Task: estimate the PBEsol result for orthorhombic MnFe7B4 (Cmm2, no. 35).
Answer: volume 9 Å³/atom

Q: What does PBE give for high-temperature clinoenstatite (magnesium metasilicate) (C2/c, no. 15) (biaxial ε∥ = -0.75%, (001) plane)?
A: The mean electron effective mass is 0.43 m_e.

Q: What does PBEsol give for tetragonal Ta5Co11 (P4mm, no. 99)?
A: The formation energy is -0.2 eV/atom.

Task: estimate the PBEsol result for orthorhombic TiSi2C3 (Cmc21, no. 36).
Answer: hole mass (harmonic mean over directions) 1.342 m_e, shear modulus (Hill average) 94.37 GPa, Young's modulus (Hill average) 244.4 GPa, Poisson's ratio (Hill average) 0.295 and longitudinal speed of sound in a polycrystal 9.625 km/s

Task: estimate the WC result for cubic IrCoCuAl (F-43m, no. 216).
Answer: density of states within about 0.2 eV of the Fermi level 1.011 states/eV per atom, mean Fermi velocity 2.711 10⁵ m/s, spin polarisation near the Fermi level -65.52 % and largest spin moment on one atom 0.958 μB

Q: What does HSE06@PBE give for zinc-blende aluminum phosphide (pressure: 1.5 GPa)?
A: The theoretical band gap is 2.3 eV.
Experimentally, AlP (F-43m) at ambient pressure has a band gap of 2.5 eV (300 K).

Task: estimate the PBEsol result for AuAg2Sn3 (Fmm2) (-1% uniaxial strain along [100]).
Answer: theoretical band gap 0.0 eV

Task: estimate the HSE06 result for cubic STO (Pm-3m, no. 221) (biaxial ε∥ = +1%, (001) plane).
Answer: theoretical band gap 3.1 eV
Experiment gives unstrained SrTiO3 (Pm-3m) a band gap of 3.2 eV (powder, photoelectrochemical photocurrent spectrum).

Q: What does r2SCAN give for BaZnAsF (P4/nmm) (-2.4% uniaxial strain along [100])?
A: The energy relative to the unstrained cell is 3.797 meV/atom and the uniaxial stress, positive in tension is -2.404 GPa.

Q: What does optB86b-vdW give for MnP-type ZrTe (Pnma)?
A: The formation energy is -0.9 eV/atom.

Q: What does PBEsol give for tetragonal MgFeTe2 (P-4m2, no. 115) (remark: not the ground state)?
A: The density of states at the Fermi level is 1.567 states/eV per atom, the mean Fermi velocity is 0.665 10⁵ m/s, the spin polarisation near the Fermi level is -91.83 % and the largest spin moment on one atom is 3.217 μB.

Q: What does PBE give for spinel Y2CdSe4 (remark: doubtful: it includes the strain energy of another functional's geometry)?
A: The formation energy is -1.5 eV/atom.

Q: What does non-SCC DFTB (tight binding) give for w-boron nitride (biaxially strained by +1.5% in the (0001) plane, cell otherwise fixed) (remark: without LO-TO splitting)?
A: The highest zone-center phonon frequency is 938 cm-1.
In the lab, unstrained BN (hexagonal, AA' stacking, P63/mmc) shows a highest zone-centre phonon of 1367 cm⁻¹ (infrared spectroscopy).

Q: What does PBEsol give for antiperovskite Ca3BiN (Pm-3m, no. 221)?
A: The bulk modulus is 59 GPa.

Q: What does PBE+D3(BJ) give for WMo2ReS8 (P3m1) (+1% biaxial strain in the (0001) plane)?
A: The volume is 17 Å³/atom.

Task: estimate the r2SCAN+rVV10 result for rock-salt SnSb (Fm-3m) (remark: without LO-TO splitting).
Answer: highest zone-center phonon frequency 79 cm-1

Task: estimate the PBEsol result for CoCu5Sn6 (P-3m1).
Answer: volume 18 Å³/atom

Task: estimate the LDA result for GeSi7 (R3m) (-1% biaxial strain in the (0001) plane).
Answer: volume 20 Å³/atom

Task: estimate the PBEsol result for C54 TiSi2 (Fddd) (at 16 GPa).
Answer: density of states within about 0.2 eV of the Fermi level 0.340 states/eV per atom

Task: estimate the HSE06@PBE result for Al3GaN4 (P3m1) (at 1.5 GPa).
Answer: theoretical smallest direct gap 4.523 eV
Experimentally, Al0.75Ga0.25N (alloy, wurtzite, P63mc) has a band gap of 5.25 eV (film, 300 K, deep-UV photoluminescence).

Task: estimate the PBEsol result for CuMnO2 (P-1) (-1.2% biaxial strain in the (100) plane).
Answer: mean electron effective mass 0.83 m_e

Task: estimate the PBE result for LaAgOS (P3m1) (-0.8% biaxial strain in the (0001) plane) (remark: without LO-TO splitting).
Answer: highest zone-center phonon frequency 275 cm-1

Task: estimate the PBEsol result for monoclinic ordered Sn1.5Si1.5Pb2 (Cm, no. 8).
Answer: volume 32 Å³/atom

Task: estimate the PBE result for monoclinic ordered K0.5Na0.5Pt2Se1.5S1.5 (Cm, no. 8).
Answer: volume 24 Å³/atom

Task: estimate the PBEsol result for rhombohedral Sc2In2Al3N7 (R3m, no. 160) (biaxial ε∥ = -3%, (0001) plane).
Answer: mean electron effective mass 0.47 m_e

Task: estimate the AM05 result for CoPt2Cu (R3m).
Answer: theoretical band gap 0.0 eV

Task: estimate the PBE result for trigonal In2GaPAs2 (P3m1, no. 156) (uniaxially strained by +3% along [0001], zero transverse strain).
Answer: energy relative to the unstrained cell 8.109 meV/atom and uniaxial stress, positive in tension 3.133 GPa

Task: estimate the PBE+U result for monoclinic Fe4Mn3SnO12 (C2/m, no. 12).
Answer: largest spin moment on one atom 4.280 μB

Q: What does GLLB-SC give for tetragonal ordered BaZr0.5Ti0.5O3 (P4/mmm, no. 123) (biaxial ε∥ = +2%, (110) plane)?
A: The mean electron effective mass is 0.91 m_e.

Q: What does LDA give for rhombohedral Hf2Nb3N5 (R-3m, no. 166)?
A: The density of states within about 0.2 eV of the Fermi level is 0.405 states/eV per atom.

Q: What does GLLB-SC give for MoSSe (P-6m2) (-0.8% biaxial strain in the (0001) plane)?
A: The theoretical band gap is 1.2 eV.
Experiment gives MoSSe (P3m1) a band gap of 1.96 eV (film, 1 layer, 13 K, scanning tunnelling spectroscopy).

Task: estimate the PBE result for orthorhombic TiW2NbSi4 (Pmm2, no. 25).
Answer: volume 15 Å³/atom